Simulation summary

1. Ag6SeO6 (R-3): SevenNet-0 (machine-learned potential) (remark: doubtful: it relaxed to a cell whose proportions differ from the given one's by over 8%) lowest zone-centre optic mode frequency (negative when imaginary) 33.72 cm⁻¹
2. Cs2CrClBr5 (I4mm), biaxially strained by -1.2% in the (001) plane: rev-vdW-DF2+U total magnetic moment per atom 0.30 Bohr magnetons per atom
3. β-cristobalite silica (I-42d), +2.25% shear deformation between [100] and [001]: PBEsol theoretical Eg (direct) 5.826 eV; vs observed: unstrained SiO2 (P42/mnm): optical gap 8.75 eV (single crystal, 290 K, optical absorption threshold)
4. CsLaTi2O6 (P4/mmm): r2SCAN atomic volume 12.6 Å^3/atom
5. RuCo5 (P-62m): PBEsol+DMFT largest persistent d-electron local moment in the paramagnet 0.510 Bohr magnetons, max. instantaneous d moment 1.563 Bohr magnetons, effective mass enhancement 1.783
6. AgZn5 (P-62m): SOGGA B0 110 GPa
7. CaSrPBr (R3m): DSH theoretical Eg (direct) 2.918 eV
8. niobium arsenide (I41md), lattice fixed to that of NbP: PBEsol single-crystal elastic constant C44 100.5 GPa, Hill-averaged Poisson ratio 0.316, longitudinal sound speed in the polycrystalline material 6.828 km/s, aggregate shear-wave velocity VS 3.544 km/s, Debye temperature from elastic wave velocities 473.1 K; vs observed: unstrained NbAs (Weyl semimetal phase, I41md): Debye temperature 450 K (single crystal, calorimetric, thermal relaxation calorimetry)
9. Pb6SnO8 (Fm-3m): r2SCAN B0 96 GPa
10. HfMoPtS6 (P3m1): HSE06+D3(BJ) (remark: doubtful: it includes the strain energy of another functional's geometry) formation energy from the elements -0.95 eV/atom
11. Au4Sn2BiSb (I-4m2): rMS-RPBEl formation energy from the elements -0.11 eV/atom
12. palladium monotelluride (Fm-3m): PET-OMAD-S (machine-learned potential) formation energy from the elements -0.26 eV/atom; vs observed: PdTe (P63/mmc): formation enthalpy -39 kJ/mol (298 K)
13. palladium(II) selenide (Fm-3m): HSE06 (remark: doubtful: it includes the strain energy of another functional's geometry) energy per atom referenced to the R-3m structure -7.34 meV atom⁻¹
14. Ga3Al2PSb4 (R3m), uniaxially strained by -1.2% along [11-20]: PBEsol atomic volume 27.0 Å^3/atom
15. Au3Ga (Immm): MACE-MPA-0 (machine-learned potential) (remark: doubtful: it relaxed to a cell whose proportions differ from the given one's by over 8%; without LO-TO splitting) highest Γ-point phonon frequency 141 cm⁻¹
16. C (I4/mmm): rVV10 atomic volume 7.5 Å^3/atom; vs observed: C (Fd-3m): volume 5.67 Å³/atom (323 K, diffraction)
17. Y3Ni3Zn2N2 (R-3m): r2SCAN mass per unit volume 6.350 g/cm³, average distance from each atom to its closest neighbor 2.149 Å, cell parameter a 6.517 Å, length of lattice vector c 25.66 Å, Ni-site bond length averaged over the 2 nearest neighbours 2.039 Å
18. Tl3WO3F3 (R3): AM05 (remark: doubtful) hole effective mass (harmonic mean over directions) 1.536 m_e
19. B5AlN4P2 (R3), biaxially strained by +1% in the (0001) plane: GFN1-xTB (tight binding) atomic volume 9.3 Å^3/atom
20. NaLiGeTeO6 (R3): GW (G0W0 from r²SCAN) theoretical bandgap energy 6.26 eV
21. Al2Ti2O7 (Fd-3m): rigid-ion Morse (force field) B0 209 GPa
22. LT-TiPtGe, uniaxial ε_[110] = +1.5%, ε⊥ = 0: PBEsol hole effective mass (harmonic mean over directions) 0.683 m_e, strain-induced change in total energy 3.179 meV atom⁻¹, axial stress under uniaxial loading (tensile positive) 3.873 GPa
23. LaY5Sb6 (C2/m), +1.5% shear strain between [100] and [010]: PBEsol density of electronic states g(E) within roughly 0.4 eV on either side of the Fermi level 0.177 states/eV per atom, strain-induced change in total energy 0.780 meV atom⁻¹, τ_shear 0.561 GPa
24. Au2Ag6P (Immm): BEEF-vdW atomic volume 18.3 Å^3/atom
25. Ta3W2Mo3 (Pmmm): rev-vdW-DF2 density of electronic states g(E) within roughly 0.2 eV on either side of the Fermi level 0.507 states/eV per atom
26. WNi7 (Fm-3m): SevenNet-0 (machine-learned potential) formation energy from the elements -0.09 eV/atom
27. Pb2Zr3O8 (C2/m): mBJ hole effective mass (harmonic mean over directions) 0.899 m_e
28. Hf3ScP2 (P-4m2): rSCAN (remark: doubtful: it includes the strain energy of another functional's geometry) formation energy from the elements -0.96 eV/atom
29. LuCo2Ga2 (I4/mmm): PBEsol density of electronic states g(E) within roughly 0.2 eV on either side of the Fermi level 0.599 states/eV per atom
30. Hf2SnO (Fdd2): HSE06 density of electronic states g(E) within roughly 0.2 eV on either side of the Fermi level 0.181 states/eV per atom
31. Eu2H3Cl (P-3m1), biaxially strained by +0.8% in the (0001) plane: LDA+U theoretical bandgap energy 0.18 eV
32. C10H34N4Rb2O22P4 (P-1): rVV10 (remark: without LO-TO splitting) highest Γ-point phonon frequency 3547 cm⁻¹